hexagonal AgCl (silver monochloride) [P63mc], (10-10)-oriented surface, slab thickness = 7.3 Å by PBEsol → calculated band gap 1.4 eV [measured: bulk AgCl (Fm-3m): band gap = 3.25 eV]
stishovite (silicon(IV) oxide) [P42/mnm], (110)-oriented surface, slab thickness = 9.0 Å by HSE06 → calculated band gap 5.2 eV [measured: bulk SiO2 (P42/mnm): optical gap = 8.75 eV (single crystal, 290 K, optical absorption threshold)]
Th [Fm-3m] by PBEsol → calculated band gap 0.0 eV [measured: band gap = 0 eV (a metal, no gap)]
LuScSbBi, (11-20) film, about 9 Å thick, with As for the outermost Bi by PBE (remark: doubtful: the gap is so narrow that the bands may be crossed or inverted) → calculated band gap 0.1 eV
monoclinic YCl3 (yttrium trichloride) [C2/m], isolated sheet, 2-layer by LDA (VWN) → calculated band gap 4.6 eV
Bi2O2Te [I4/mmm], (101) surface, 11.5 Å film by PBE+D3(BJ) → calculated band gap 0.6 eV
Zr2GeSiO8 [I-4] by HSE06@PBE → calculated band gap 6.0 eV
orthorhombic ordered Mg0.75Zn0.25Te0.5Se0.5 [Cmmm] by HSEsol → calculated band gap 0.4 eV